Cu4TiS4 (I-42m, No. 121) by TASK -> calculated band gap 1.79 eV
LiSrGe2 (Pnma, No. 62) by r2SCAN -> calculated band gap 0.00 eV
CaGa2O4 (calcium gallate) (P2_1/c, No. 14) by HSE06 -> calculated band gap 4.87 eV
Rb2AlH2F3 (Cmmm, No. 65) by G0W0 with spin-orbit coupling -> calculated band gap 8.06 eV
sulvanite-type copper niobium sulfide by r2SCAN -> calculated band gap 1.82 eV
beta-thulium disilicate by HSE06 (remark: 4f levels left out) -> calculated band gap 6.65 eV
MgGa2SnN4 (I-42m, No. 121) by G0W0 with spin-orbit coupling -> calculated band gap 2.67 eV
B1 strontium telluride by HSE06 -> calculated band gap 2.45 eV [measured: smallest direct gap 3.6 eV (optical spectroscopy)]
NaGaTeSe (I2_12_12_1, No. 24) by G0W0 with spin-orbit coupling -> calculated band gap 3.02 eV
AgMgGaTe3 (C2221) by G0W0 with spin-orbit coupling -> calculated band gap 1.83 eV
chalcopyrite GaAlAs2 (I-42d, No. 122) by evGW0 -> calculated band gap 2.36 eV
AlI3Cl4 (Pmn2_1, No. 31) by r²SCAN+rVV10 -> calculated band gap 1.40 eV
CdInAsS (Pca2_1, No. 29) by r²SCANh -> calculated band gap 1.32 eV
La2MgNiO6 (R-3) by r²SCAN+U+rVV10 -> calculated band gap 1.67 eV
ZnSb2O6 (zinc antimonate) (P4_2/mnm, No. 136) by HSE06 -> calculated band gap 2.77 eV [measured: band gap 3.38 eV (tri-rutile, single crystal, optical absorption)]
BaY2S4 (Pnma) by an optimally tuned hybrid with spin-orbit coupling -> calculated band gap 3.31 eV
RbZnBr3 (Cmc2_1, No. 36), start: r²SCAN by GW (G0W0@r²SCAN) -> calculated band gap 6.16 eV
In2V2O7 (Fd-3m, No. 227) by HSE06 -> calculated band gap 1.93 eV
BaW3O10 (P21/c) by r²SCANh -> calculated band gap 4.10 eV
Zn2SnSe4 (I-42m, No. 121) by HSE06 -> calculated band gap 1.99 eV
orthorhombic perovskite scandium aluminate by HSE06 -> calculated band gap 6.58 eV
CdZn2S3 (Cc, No. 9) by HSE06 -> calculated band gap 2.87 eV
Tb2O2Te (terbium oxytelluride) (I4/mmm, No. 139) by HSE06 (remark: 4f levels left out) -> calculated band gap 1.78 eV
LiIn5S8 (F-43m, No. 216) by HSE06 -> calculated band gap 1.64 eV